Calculated properties

Within r²SCAN, polar orthorhombic (Pca21) ZrO2 with Y on 3.12% of the cation sites, Ga on 3.12% of the cation sites and compensating vacancies on 1.56% of the O sites (stress-free, one quasi-random Zr30YGaO63 cell) (remark: not checked against measurements) is found to have an a lattice parameter of 5.279 Å, a lattice constant b of 5.079 Å and a c-axis lattice parameter of 5.108 Å.
Within GGA-PBEsol, rock-salt Al0.75Sc0.25N doped with 2.08 at.% Gd (cation basis) (stress-free, one quasi-random Al35Sc12GdN48 cell) (remark: not checked against measurements) is found to have an a lattice parameter of 4.198 Å.
Within GGA-PBEsol, layered hexagonal GaN alloyed with La (16.7% of the cation sublattice), flat layers imposed (clamped to the wurtzite phase's (0001) plane at +3% biaxial strain, one quasi-random Ga40La8N48 cell) (remark: not checked against measurements) is found to have an a lattice parameter of 3.416 Å and a c-axis lattice parameter of 5.071 Å.
Within r²SCAN, Be-Si co-doped wurtzite GaN with 25% Be and 25% Si on the cation sites (stress-free, one quasi-random Ga24Be12Si12N48 cell) (remark: not checked against measurements) is found to have an a lattice parameter of 3.040 Å and a c-axis lattice parameter of 4.942 Å.
Li-B co-doped wurtzite ZnO with 16.7% Li and 16.7% B on the cation sites (stress-free, one quasi-random Zn32Li8B8O48 cell) was studied in HSE (remark: not checked against measurements), where its a lattice parameter equals 3.161 Å and its c-axis lattice parameter equals 5.041 Å.
Within LDA, TiO2 in the rutile structure with Mg on 1 of the Ti sites and 1 O site left vacant in 8 formula units (lowest arrangement found, (110) film clamped to the lattice of RuO2, space group P1, the ideal rutile cell's axes a ≤ b) (remark: not checked against measurements; for one orientation of the dopants) is found to have a unit cell parameter a of 4.469 Å, a lattice parameter b of 4.473 Å, a c-axis lattice constant of 3.078 Å, a V per formula unit of 30.73 Å^3 and a largest deviation of α, β or γ from 90° of 2.5 °.
Within GGA-PBEsol, Be-doped wurtzite ZnO with Be on 33.3% of cation sites (stress-free, one quasi-random Zn32Be16O48 cell) (remark: not checked against measurements) is found to have an a lattice parameter of 3.052 Å and a c-axis lattice parameter of 4.921 Å.
Within GGA-PBEsol, the perovskite modification of CaZrO3 ((110) film at 0% biaxial strain, space group P-1, pseudocubic axes a ≤ b) (remark: not checked against measurements) is found to have a unit cell parameter a of 3.986 Å, a lattice parameter b of 3.995 Å, a c-axis lattice constant of 3.991 Å, a V per formula unit of 63.54 Å^3, a mean bridging-anion bond angle between neighbouring octahedra of 144.9 ° and a largest deviation of α, β or γ from 90° of 1.0 °.
Zn/O co-substituted B1-AlN (Zn on 8.33% of cation sites, O on 8.33% of anion sites) (stress-free, one quasi-random Al44Zn4N44O4 cell) was studied in GGA-PBEsol (remark: not checked against measurements), where its a lattice parameter equals 4.067 Å.
Within LDA, TiO2 in the rutile structure with Al on 2 of the Ti sites and 1 O site left vacant in 8 formula units (lowest arrangement found, (001) film at -2% biaxial strain, space group Cm, the ideal rutile cell's axes a ≤ b) (remark: not checked against measurements) is found to have a unit cell parameter a of 4.414 Å, a lattice parameter b of 4.414 Å, a c-axis lattice constant of 2.970 Å, a V per formula unit of 28.93 Å^3 and a largest deviation of α, β or γ from 90° of 1.7 °.
D024 HfPd3 [P63/mmc] was studied in r²SCAN, where its unit-cell parameter a equals 5.621 Å and its c-axis lattice parameter equals 9.227 Å. When it is measured, a = 5.595, c = 9.192 Å (DO24).
cubic rocksalt (B1) GaN with calcium and titanium substituting 4.17% and 4.17% of the cations, respectively (stress-free, one quasi-random Ga44Ca2Ti2N48 cell) was studied in r²SCAN (remark: not checked against measurements), where its a lattice parameter equals 4.252 Å.
Hf0.5Zr0.5O2 (polar orthorhombic, No. 29) doped with Sc and Nb on 12.5% and 12.5% of the cation sites respectively (stress-free, one quasi-random Hf12Zr12Sc4Nb4O64 cell) was studied in r2SCAN+rVV10 (remark: not checked against measurements), where its a lattice parameter equals 5.233 Å, its lattice constant b equals 5.009 Å and its c-axis lattice parameter equals 5.042 Å.
Within LDA, wurtzite ZnO with Mg on 25% of the cation sites, with the dopants confined to every second basal plane (stress-free, Zn36Mg12O48 cell) (remark: not checked against measurements) is found to have an a lattice parameter of 3.203 Å and a c-axis lattice parameter of 5.120 Å.
Within LDA, polar orthorhombic HfO2 whose cation sites are 6.25% Y and 3.12% Ce, with 1.56% of the O sites vacant to compensate (stress-free, one quasi-random Hf29Y2CeO63 cell) is found to have an a lattice parameter of 5.199 Å, a lattice constant b of 5.005 Å and a c-axis lattice parameter of 5.038 Å.
Cd-doped wurtzite ZnO with Cd on 25% of cation sites ((0001) film at +1% biaxial strain, one quasi-random Zn36Cd12O48 cell) was studied in GGA-PBEsol (remark: not checked against measurements), where its a lattice parameter equals 3.354 Å and its c-axis lattice parameter equals 5.263 Å.
a (110) superlattice of rutile TiO2 and GeO2 (2 and 2 cation planes in turn, stress-free, space group Pmma, the ideal rutile cell's axes a ≤ b) was studied in r2SCAN+rVV10 (remark: not checked against measurements), where its unit cell parameter a equals 4.503 Å, its lattice parameter b equals 4.503 Å, its c-axis lattice constant equals 2.910 Å and its V per formula unit equals 29.50 Å^3.
Within r²SCAN, K2Ni12As7 [P-6] is found to have a unit-cell parameter a of 9.472 Å and a c-axis lattice parameter of 3.796 Å. In the lab, it shows a = 9.429, c = 3.743 Å (diffraction).
polar o-ZrO2 with 6.25% of the cations replaced by Ga and 1.56% of the O sites left vacant as compensation ((111) film at +1% biaxial strain, one quasi-random Zr30Ga2O63 cell) was studied in r2SCAN+rVV10 (remark: not checked against measurements), where its a lattice parameter equals 5.289 Å, its lattice constant b equals 5.064 Å and its c-axis lattice parameter equals 5.086 Å.
layered hexagonal (held flat) ZnO with Na on 4.17% of the cation sites and Sc on 4.17% of the cation sites (stress-free, one quasi-random Zn44Na2Sc2O48 cell) was studied in r²SCAN (remark: not checked against measurements), where its a lattice parameter equals 3.442 Å and its c-axis lattice parameter equals 4.469 Å.
an anatase-type TiO2–SnO2 superlattice with (100) stacking (1 and 1 cation planes in turn, stress-free, space group Pmma, the ideal anatase cell's axes) was studied in LDA (remark: not checked against measurements), where its unit cell parameter a equals 3.797 Å, its lattice parameter b equals 3.873 Å, its c-axis lattice constant equals 10.016 Å and its V per formula unit equals 36.82 Å^3.
polar orthorhombic (Pca21) HfO2 with Sr on 3.12% of the cation sites and compensating vacancies on 1.56% of the O sites ((001) film at +2% biaxial strain, one quasi-random Hf31SrO63 cell) was studied in r²SCAN (remark: not checked against measurements), where its a lattice parameter equals 5.364 Å, its lattice constant b equals 5.136 Å and its c-axis lattice parameter equals 5.030 Å.
Within HSE, polar o-Hf0.5Zr0.5O2 with 3.12% of the cations replaced by Cd and 1.56% of the O sites left vacant as compensation (stress-free, one quasi-random Zr16Hf15CdO63 cell) (remark: not checked against measurements) is found to have an a lattice parameter of 5.257 Å, a lattice constant b of 5.048 Å and a c-axis lattice parameter of 5.091 Å.
Within r²SCAN, half-Heusler MgNiBi is found to have a unit-cell parameter a of 6.200 Å. As measured, it has a = 6.162 Å (MgAgAs type).
Within LDA, perovskite CaTiO3 ((111) film at 0% biaxial strain, space group Pnma, pseudocubic axes a ≤ b ≤ c) (remark: not checked against measurements) is found to have a unit cell parameter a of 3.750 Å, a lattice parameter b of 3.783 Å, a c-axis lattice constant of 3.783 Å, a V per formula unit of 53.67 Å^3, a mean bridging-anion bond angle between neighbouring octahedra of 153.2 ° and a largest deviation of α, β or γ from 90° of 0.5 °.
Within r²SCAN, La5Ni6In11 [Cmmm] (axes c < a < b) is found to have a unit-cell parameter a of 14.713 Å, a lattice parameter b of 14.737 Å and a c-axis lattice parameter of 4.460 Å.
Within r²SCAN, wurtzite Al0.67Sc0.33N with Ca on 12.5% of the cation sites and compensating vacancies on 4.17% of the N sites (stress-free, one quasi-random Al26Sc16Ca6N46 cell) (remark: not checked against measurements) is found to have an a lattice parameter of 3.384 Å and a c-axis lattice parameter of 4.928 Å.
CaPdCd [Pnma] (axes b < a < c) was studied in r²SCAN, where its unit-cell parameter a equals 7.282 Å, its lattice parameter b equals 4.310 Å and its c-axis lattice parameter equals 8.529 Å.
Zn-Ti co-doped wurtzite GaN with 8.33% Zn and 8.33% Ti on the cation sites (stress-free, one quasi-random Ga40Zn4Ti4N48 cell) was studied in LDA (remark: not checked against measurements), where its a lattice parameter equals 3.169 Å and its c-axis lattice parameter equals 5.137 Å.
rock salt Al0.67Sc0.33N with Ga on 50% of the cation sites (stress-free, one quasi-random Ga24Sc16Al8N48 cell) was studied in r2SCAN+rVV10, where its a lattice parameter equals 4.290 Å.
Within r²SCAN, YPd2Si [Pnma] (axes c < b < a) is found to have a unit-cell parameter a of 7.338 Å, a lattice parameter b of 6.931 Å and a c-axis lattice parameter of 5.510 Å.
rutile-structured TiO2 with Ti-site co-substitution of 1 Al and 1 V per 16-f.u. supercell (lowest arrangement found, stress-free, space group Cm, the ideal rutile cell's axes a ≤ b) was studied in r2SCAN+rVV10 (remark: not checked against measurements), where its unit cell parameter a equals 4.575 Å, its lattice parameter b equals 4.575 Å, its c-axis lattice constant equals 2.939 Å, its V per formula unit equals 30.76 Å^3 and its largest deviation of α, β or γ from 90° equals 0.4 °.